First-principles data

crystal, symmetry, system, functional, remark, result, observed
C2CrN3Ti4, I4mm, -, HSEsol, not the ground state, calculated band-gap energy 0.00 eV, -
BaSrMgH6, P3m1, -, DFT-r2SCAN, -, average volume per atom 13.1 Å3/atom, -
Bi3SbSeTe5, Pm, biaxially strained by +1% in the (001) plane, rev-vdW-DF2, -, average volume per atom 33.6 Å3/atom, -
Fe2S9SnSr3, P-3m1, -, DFT-r2SCAN, -, DOS within ~0.4 eV of EF 0.550 states/eV per atom; spin polarisation near the Fermi level -17.03 %; maximum local spin moment 2.857 μB, -
C17H22B10, P-1, at 1 GPa, HSE06+D3(BJ), -, calculated band-gap energy 2.52 eV, -
kotulskite (palladium monotelluride), -, shear strain of +2.25% between the [1-100] and [0001] directions, TASK, -, calculated band-gap energy 0.00 eV, "unstrained PdTe (P63/mmc): band gap = 0 eV (a metal, no gap)"
AlOZr2, P6_3/mmc, -, DFT-PBEsol, -, incompressibility 149 GPa, -
ZrMo2O8 (zirconium(IV) molybdate), P-3m1, uniaxial [11-20] strain of -1%, rev-vdW-DF2, -, mean strain normal to the load axis 0.312 %, -